Computed values

formula  space group  case  method  remark  result  experimental value
Sn2Co4Mo3  P-3m1, trigonal  +3.38% shear strain between [1-100] and [0001]  PBEsol  -  density of states within about 0.2 eV of the Fermi energy 1.078 states/eV per atom; spin polarization around the Fermi energy -19.36 %; largest local spin magnetic moment μ_spin 1.349 μ_B; strain energy per atom -0.168 meV atom⁻¹; tangential stress 0.038 GPa  -
AlRhU  P-62m, hexagonal  +2.25% uniaxial strain along [0001]  HSE06  -  magnetic moment 0.76 μB per atom  unstrained AlRhU (P-62m): saturation moment per atom 0.35 μB (single crystal, 2 K, SQUID magnetometry)
Hf2N2Se  P-3m1, trigonal  -  HSE06  -  heat of formation -1.86 eV atom⁻¹  -
Ir3UB2  P6/mmm, hexagonal  +1.5% uniaxial strain along [0001]  PBEsol+SOC  -  density of states within about 0.2 eV of the Fermi energy 0.991 states/eV per atom; largest local spin magnetic moment μ_spin 1.529 μ_B; largest orbital moment magnitude on any atom 1.551 μ_B  -
CuTlS2  P-4m2  -  vdW-DF2  -  heat of formation -0.37 eV atom⁻¹  CuTlS2 (phase not stated): formation enthalpy -93.6 kJ/mol (298 K, EMF)
Mo6W2Nb3Ta  Immm, orthorhombic  -  PBEsol  -  V/N 16.0 Å³/atom  -
TiS  P63/mmc  -  PBEsol  without LO-TO splitting  highest phonon wavenumber at q = 0 (without LO–TO splitting) 362 cm⁻¹  -
HfGe3O8  P-1, triclinic  P-1 order with 41% unlike pairs  r2SCAN  -  calculated energy gap 3.24 eV  -